Calculated properties

GeSiC2 [P-4m2], at 2 GPa by DFT (r2SCAN) -> unit cell dimension a 3.147 angstrom, lattice parameter c 4.443 angstrom, mass density 4.708 g cm⁻³, avg. NN distance r$_{NN}$ 1.909 angstrom, smallest first-neighbour distance of silicon 1.891 angstrom, maximum distance from Si to its first-shell neighbors 1.891 angstrom
In$_2$Cu$_4$TiHf [P4/mmm] by AM05 -> ΔH$_f$ -0.17 eV/atom
Rb2KCl3 [P-3m1] by WC -> ΔH$_f$ -1.99 eV/atom
Ca$_2$SrF$_6$ [P$\bar{3}$1m] by DFT (LDA) -> static relative permittivity 10.1
In2O3 [Pbcn], -1.5% biaxial strain in the (010) plane by hybrid DFT (HSE06) (remark: without LO-TO splitting) -> maximum zone-center phonon frequency (no LO-TO splitting) 644 1/cm; vs expt.: unstrained In2O3 (cubic bixbyite, Ia-3): highest zone-centre phonon = 636.2 cm⁻¹ (single crystal, 10 K, Raman spectroscopy)
AlCuPt$_2$ [P4/mmm] by AM05 -> ΔH$_f$ -0.71 eV/atom
NaN3 [R-3m] by SevenNet-0 (machine-learned potential) -> Voigt–Reuss–Hill shear modulus 12.08 GPa, VRH-averaged elastic modulus E 31.59 GPa, C$_{11}$ 36.17 GPa, C$_{12}$ 12.07 GPa, C$_{13}$ 19.88 GPa, C$_{33}$ 102.1 GPa
YSr$_2$ [R$\bar{3}$m] by hybrid DFT (HSE06) -> DOS within ~0.2 eV of E$_F$ 1.733 states/eV per atom, Fermi velocity averaged over the Fermi surface 2.085 10⁵ m/s
RuNb$_2$Ta [F$\bar{4}$3m] by PET-OMat-S (machine-learned potential) -> Voigt–Reuss–Hill shear modulus 79.01 GPa, VRH-averaged elastic modulus E 210.8 GPa, C$_{11}$ 358.6 GPa, C$_{12}$ 137.6 GPa, C$_{44}$ 62.95 GPa, ν$_H$ 0.334
CoAuNa$_2$O$_4$ [Cm], +1.5% biaxial strain parallel to (100), zero out-of-plane strain by CHGNet 0.3.0+D3(BJ) (machine-learned potential) (remark: doubtful: it relaxed to a cell whose proportions differ from the given one's by over 8%) -> highest Γ-point phonon frequency of the simulation cell 524.7 1/cm, strain energy 1.688 meV atom⁻¹, half-trace of the in-plane stress tensor (compression negative) 1.292 GPa
Al$_2$CdSeTe$_3$ [P1], uniaxially strained by -1.5% along [010] by DFT (r2SCAN) -> maximum distance from Te to its first-shell neighbors 2.836 angstrom, average transverse strain 0.491 %
Cr$_2$Ti [Fd$\bar{3}$m], +3% biaxial strain parallel to (001), zero out-of-plane strain by DFT (r2SCAN) (remark: without LO-TO splitting) -> maximum zone-center phonon frequency (no LO-TO splitting) 362 1/cm